{"formula": "Ba2ZrSnO6", "sg": "P4/mmm", "case": "P4/mmm order with 67% unlike pairs", "xc": "PBEsol", "density [g/cm³]": 6.735, "mean distance to the nearest neighbour [Å]": 2.242}
{"formula": "Pd3Sn", "sg": "Pmmn", "xc": "PBEsol", "volume [Å³ per atom]": 15.7, "measured": "Pd3Sn (Pm-3m): volume = 15.71 Å³/atom (diffraction)"}
{"formula": "TiNbSi4", "sg": "Amm2", "xc": "PET-MAD-S 1.6 (machine-learned potential)", "remark": "without LO-TO splitting", "top optical phonon [cm⁻¹]": 458}
{"formula": "orthorhombic perovskite barium titanium oxide", "xc": "GW (G₀W₀@PBE)", "theoretical band gap [eV]": 4.02, "measured": "BaTiO3 (tetragonal, P4mm): band gap = 3.3 eV"}
{"formula": "TlNaH2O2", "sg": "Pm", "xc": "MACE-MPA-0 (machine-learned potential)", "remark": "doubtful: it relaxed to a cell whose proportions differ from the given one's by over 8%", "bulk modulus [GPa]": 8}
{"formula": "Zr3Nb3C4", "sg": "P3m1", "xc": "MACE-MPA-0 (machine-learned potential)", "remark": "without LO-TO splitting", "top optical phonon [cm⁻¹]": 549}
{"formula": "Y3Sc2GaN6", "sg": "Cm", "xc": "LDA", "theoretical band gap [eV]": 0.31}
{"formula": "Sr2ZrHfO6", "sg": "P4/mbm", "xc": "PBE", "theoretical band gap [eV]": 3.81}
{"formula": "Ag3Cu3Sn2", "sg": "Pm", "xc": "PBEsol", "lattice constant a [Å]": 5.075, "lattice constant b [Å]": 4.522, "lattice constant c [Å]": 5.609, "density [g/cm³]": 9.700, "mean distance to the nearest neighbour [Å]": 2.736, "β of the conventional cell [°]": 91.09}
{"formula": "NaLiTaNbO6", "sg": "R3", "case": "(0001) plane strained biaxially by +1.2%", "xc": "PBE", "theoretical smallest direct gap [eV]": 3.182}
{"formula": "RuIr2TaO8", "sg": "Cmm2", "xc": "PET-OMat-S (machine-learned potential)", "remark": "without LO-TO splitting", "top optical phonon [cm⁻¹]": 772}
{"formula": "Y3Pd4", "sg": "R-3", "case": "under 4 GPa", "xc": "PBE", "change in volume [%]": -3.909}
{"formula": "InGa3Al2N6", "sg": "P3m1", "case": "(0001) plane strained biaxially by -1.2%", "xc": "PBE", "lattice constant a [Å]": 3.204, "lattice constant c [Å]": 15.98, "density [g/cm³]": 5.399, "mean distance to the nearest neighbour [Å]": 1.946, "shortest distance from N to its first shell of neighbours [Å]": 1.900, "longest distance from N to its first shell of neighbours [Å]": 2.196}
{"formula": "SrHgPCl", "sg": "Pmm2", "xc": "PBE", "transverse speed of sound in a polycrystal [km/s]": 1.470, "elastic Debye temperature [K]": 158.1}
{"formula": "Rb2PtH6", "sg": "Fm-3m", "case": "on the lattice of Cs2PtH6", "xc": "HSE06@PBE", "theoretical smallest direct gap [eV]": 5.105}
{"formula": "Ti2NbVO8", "sg": "Cmm2", "case": "+2.4% [010] uniaxial strain", "xc": "MACE-MPA-0 (machine-learned potential)", "energy relative to the unstrained cell [meV/atom]": 4.634, "uniaxial stress, positive in tension [GPa]": 5.336}